Calculated properties

ZrY3O (111) (space group Pm-3m, #221)
functional: r2SCAN
electron work function: 3.65 eV

CrB4 (100) (space group Immm, #71), treated as non-magnetic
functional: r2SCAN
electron work function: 4.73 eV

RhOs3SrB4 (1-10) (space group P-1, #2)
functional: r2SCAN
electron work function: 2.58 eV

CsK7Br2 (space group R-3m), (10-17) surface
functional: r2SCAN
electron work function: 2.11 eV

NiMoB2 (101) (space group Pnma, #62), treated as non-magnetic
functional: r2SCAN
electron work function: 4.58 eV

RhNb12Ge3 (211) (space group Fm-3, #202)
functional: r2SCAN
electron work function: 3.87 eV

CdI2-type GeTe2 (11-21)
functional: r2SCAN+D4
electron work function: 4.91 eV

TcMo2Ge (201) (space group P4_2/mmc, #131)
functional: PBEsol
electron work function: 4.57 eV

Mo4Nb3 (01-15) (space group R-3m, #166)
functional: r2SCAN
electron work function: 3.81 eV

Cr2MoNd3B12 (22-3) (space group C2/m, #12)
functional: r2SCAN
electron work function: 3.66 eV

TaVMn2 (space group Fm-3m), (211) surface, no spin
functional: r2SCAN
electron work function: 3.90 eV

Hf6CN (0001) (space group P-31c, #163)
functional: r2SCAN
electron work function: 4.46 eV

W3B2C2 (10-11) (space group P6_3/mmc, #194)
functional: r2SCAN
electron work function: 4.86 eV

Ta2ZrScN4 (10-10) (space group P-3m1, #164)
functional: r2SCAN
electron work function: 3.34 eV

Li3SnGe2 (space group I41/a), (100) surface
functional: r2SCAN+rVV10
electron work function: 3.76 eV

Ru3PaC (310) (space group Pm-3m, #221)
functional: r2SCAN+rVV10
electron work function: 4.05 eV

Si13As9 (101) (space group P2/m, #10)
functional: r2SCAN
electron work function: 5.02 eV

Re2Ta2Ti (110) (space group I4/mmm, #139)
functional: PBEsol
electron work function: 4.72 eV

CuSb2 (331) (space group Fm-3m, #225)
functional: r2SCAN+rVV10
electron work function: 4.54 eV

AuCo3Fe8 (001) (space group P4/nmm, #129)
functional: r2SCAN
electron work function: 4.82 eV

CuNiSrP2 (112) (space group I-4m2, #119), treated as non-magnetic
functional: r2SCAN
electron work function: 3.50 eV

OsRuZrSi (100) (space group P4/nmm, #129)
functional: r2SCAN
electron work function: 4.12 eV

CoSn-type SnFe (30-31)
functional: r2SCAN
electron work function: 4.29 eV
experiment: SnFe (hexagonal kagome (alternating Fe3Sn and Sn2 layers), P6/mmm): work function = 4.1 eV (film, (0001) face, secondary electron cut-off photoemission)

HfTi5Te2 (space group P-4m2), (111) surface
functional: r2SCAN+rVV10
electron work function: 3.56 eV